We ran HISS on PbPt<sub>10</sub>Si (space group Pmmm) and found that its volume is 15.4 Å³ per atom.
We ran PBEsol on SnHgTl<sub>2</sub>S<sub>4</sub> (space group C2) (remark: doubtful) and found that its mean electron mass is 0.36 electron masses.
When TlPd<sub>7</sub> (space group Fm-3m) is calculated with r2SCAN+D3(BJ), the density of states within about 0.2 eV of the Fermi level is 1.319 states/eV per atom.
We ran LAK on HfIr5In4 (space group P4/mmm) and found that its calculated band gap is 0.00 eV.
We ran LDA on Al<sub>2</sub>B<sub>4</sub>N<sub>3</sub>As<sub>3</sub> (space group Amm2) (on the lattice of Ga2B4N3As3) and found that its mean electron mass is 0.43 electron masses.
We ran HSE06 on Ti<sub>5</sub>Se<sub>4</sub> (space group I4/m) and found that its volume is 17.8 Å³ per atom.
We ran r²SCAN on Li3N (space group P6/mmm) (-1% biaxial strain in the (0001) plane) and found that its lattice constant a is 3.573 Å, its lattice constant c is 3.859 Å, its density is 1.355 g/cm³, its mean distance to the nearest neighbour is 1.996 Å, its shortest distance from Li to its first shell of neighbours is 1.930 Å and its longest distance from Li to its first shell of neighbours is 2.063 Å. In experiments on unstrained Li3N (P6/mmm), a = 3.665, c = 3.889 Å and the density is 1.3 g/cm³.
When Pd<sub>9</sub>CoMn<sub>2</sub> (space group P4/mmm) is calculated with PBEsol+DMFT, the largest lasting moment of a d shell in the paramagnet is 4.084 μB and the largest instantaneous moment of a d shell is 4.168 μB.
When PbTi<sub>8</sub> (space group I4/mmm) is calculated with PET-MAD-S 1.6 (machine-learned potential), the elastic constant C44 is 74.16 GPa, the Poisson's ratio (Hill average) is 0.301, the longitudinal speed of sound in a polycrystal is 5.092 km/s, the transverse speed of sound in a polycrystal is 2.717 km/s and the elastic Debye temperature is 344.3 K.
We ran r²SCAN on HgScCsF<sub>6</sub> (space group P312) and found that its energy of formation is -3.09 eV per atom.
When Ni<sub>3</sub>Pt<sub>4</sub>Co<sub>2</sub> (space group C2/m) is calculated with PBEsol, the lattice constant a is 13.53 Å, the lattice constant b is 2.654 Å, the lattice constant c is 7.067 Å, the density is 15.59 g/cm³, the mean distance to the nearest neighbour is 2.509 Å and the β of the conventional cell is 115.6 °.
We ran HSE06 on Zn<sub>2</sub>Hg<sub>3</sub>S<sub>5</sub> (space group Cm) and found that its energy of formation is -0.49 eV per atom.
We ran WC on Ir<sub>3</sub>Co (space group Pm-3m) (+1.2% biaxial strain in the (001) plane) and found that its calculated band gap is 0.00 eV.
We ran HSE06 on GaCuPd<sub>2</sub> (space group P4/mmm) (-1.6% biaxial strain in the (001) plane) and found that its density of states within about 0.2 eV of the Fermi level is 0.152 states/eV per atom, its energy relative to the unstrained cell is 4.405 meV/atom and its mean in-plane stress, positive in tension is -3.102 GPa.
When MoWS<sub>4</sub> (space group Pmmn) is calculated with BEEF-vdW (remark: doubtful: it includes the strain energy of another functional's geometry), the energy relative to the P-6m2 order with 0% unlike pairs is -2.249 meV/atom.
When V3Ru2 (space group P4/mmm) is calculated with PBEsol+DMFT, the largest lasting moment of a d shell in the paramagnet is 0.377 μB, the largest instantaneous moment of a d shell is 1.866 μB and the mass enhancement of the quasiparticles is 1.311.
When Sn<sub>2</sub>AuPt<sub>9</sub> (space group P4/mmm) (+3% biaxial strain in the (001) plane) is calculated with PET-OMat-S (machine-learned potential), the energy relative to the unstrained cell is 10.08 meV/atom and the mean in-plane stress, positive in tension is 3.085 GPa.
When WO<sub>2</sub> (space group I4<sub>1</sub>/amd) is calculated with r²SCAN, the volume is 10.8 Å³ per atom. As measured, WO2 (P21/c) has a volume of 11.09 Å³/atom (diffraction).
When CS2 (space group Pa-3) is calculated with rVV10, the hole mass (harmonic mean over directions) is 1.515 m_e, the shear modulus (Hill average) is 3.34 GPa, the Young's modulus (Hill average) is 8.91 GPa, the elastic constant C11 is 11.92 GPa and the elastic constant C12 is 7.34 GPa.
We ran r2SCAN+D3(BJ) on C<sub>2</sub>CuN<sub>2</sub>Se<sub>2</sub> (space group C2/m) (at 1 GPa) and found that its calculated band gap is 0.00 eV.
We ran PBEsol on In<sub>3</sub>PAs<sub>2</sub> (space group Pm) (Pm order with 44% unlike pairs) and found that its bulk modulus is 58 GPa.
We ran PBEsol on PdPt<sub>2</sub>IrSi<sub>4</sub> (space group Pm) and found that its density of states within about 0.2 eV of the Fermi level is 0.231 states/eV per atom.
When Mg2CdZnO4 (space group P3m1) is calculated with optPBE-vdW, the mean electron mass is 0.26 electron masses.
When CdPt4PdSb (space group P4/mmm) is calculated with PBEsol, the energy of formation is -0.26 eV per atom.